DFT results

| Formula | Space group | Functional | Result | expt. |
|---|---|---|---|---|
| ilmenite TiSnO₃ | - | r2SCANh | calculated Eg^dir 2.54 eV; ρ 4.43 g/cc; energy relative to the most stable decomposition products 19 meV/atom | - |
| caesium hexafluorozirconate (Cs₂ZrF₆) | P3̄m1, trigonal | HSE06 | calculated band gap 9.27 eV | - |
| W₂Re₃Co₃B₄ | Pm, monoclinic | r²SCAN | ΔEf -0.15 eV atom⁻¹ | - |
| LaBiCu₂S₄ | P2₁, monoclinic | PBE | ρ 5.95 g/cc; energy relative to the most stable decomposition products 29 meV/atom; E_coh 4.11 eV atom⁻¹ | - |
| lithium metaantimonate (LiSbO₃) | Pnna, orthorhombic | PBE | average volume per atom 11.3 Å³ per atom | volume 10.78 Å³/atom (diffraction) |
| U3P3S | C2 | r²SCAN | ΔEf -1.40 eV atom⁻¹ | - |
| K₃AlZrBr₁₀ | P1, triclinic | HSE06 | calculated Eg^dir 3.85 eV | - |
| CeOs₅B₄ | P2/m, monoclinic | r²SCAN | total magnetic moment per atom 0.00 μB per atom | - |
| V₃TeBr₇ | P3m1, trigonal | HSE06 | calculated band gap 1.38 eV | - |
| AgRuF₈ | Fd3̄m, cubic | PBE | ρ 4.17 g/cc; energy relative to the most stable decomposition products 156 meV/atom; E_coh 3.18 eV atom⁻¹; density of states at the Fermi energy 0.78 per eV per atom | - |
| Ba2Cu3O5 | Imm2 | r²SCAN | total magnetic moment per atom 0.00 μB per atom | - |
| Cs₃InSn₄ | Cmcm, orthorhombic | r²SCAN | ΔEf -0.32 eV atom⁻¹ | - |